DFT results

| compound | symmetry | functional | remark | result | experiment |
|---|---|---|---|---|---|
| Bi2 Cs2 Na1 Y1 | Ibam, no. 72 | HSE06 | - | calculated least direct gap 1.65 eV | - |
| Ag1 Be1 F5 K1 | C2/c, no. 15 | r2SCAN | - | calculated least direct gap 1.18 eV | - |
| Ba10 I8 O15 Tb6 | Pmmm, no. 47 | HSE06 | 4f levels left out | calculated least direct gap 4.10 eV | - |
| Al2 O4 Pb1 | Ama2, no. 40 | HSE06 | - | calculated least direct gap 5.04 eV | - |
| Be2 H7 O8 P3 | P1, no. 1 | PBE | - | calculated least direct gap 5.76 eV | - |
| LaAlO3 | Imma | PBE | - | calculated least direct gap 3.89 eV | LaAlO3 (R-3c): band gap = 5.6 eV (single crystal, optical measurement) |
| Ca1 O6 Sr2 W1 | R3m, no. 160 | r2SCAN | - | calculated least direct gap 3.35 eV | Ca1 O6 Sr2 W1 (double perovskite, P21/c): band gap = 3.51 eV (powder, optical gap quoted from earlier work) |
| RbBeP | Pmn21 | HSE06 | - | calculated least direct gap 2.02 eV | - |
| Cu2 Se3 Si1 | Cc, no. 9 | HSE06 | - | calculated least direct gap 1.51 eV; density 5.15 g/cm³; energy above competing phases -20 meV/atom | density = 5.237 g/cm³ (β, monoclinic, X-ray density) |
| Ba1 O8 S2 Sn1 | C2, no. 5 | PBE | - | calculated least direct gap 4.23 eV | - |
| As1 Rb1 Sr1 | P4/nmm, no. 129 | HSE06 | - | calculated least direct gap 1.69 eV | - |
| Al1 H6 O6 V1 | P1, no. 1 | r2SCAN+U+rVV10 | - | calculated least direct gap 1.56 eV | - |
| Bi2 F8 Hg1 | R-3m, no. 166 | HSE06 | - | calculated least direct gap 5.21 eV | - |
| Au1 Br2 Rb1 | Pnma, no. 62 | HSE06 | - | calculated least direct gap 4.20 eV | - |
| Ca1 H5 Mg1 Rh1 | Imm2, no. 44 | HSE06 | - | calculated least direct gap 1.92 eV | - |
| Co(OH)3 | P1 | r2SCAN+U+rVV10 | - | calculated least direct gap 3.33 eV | - |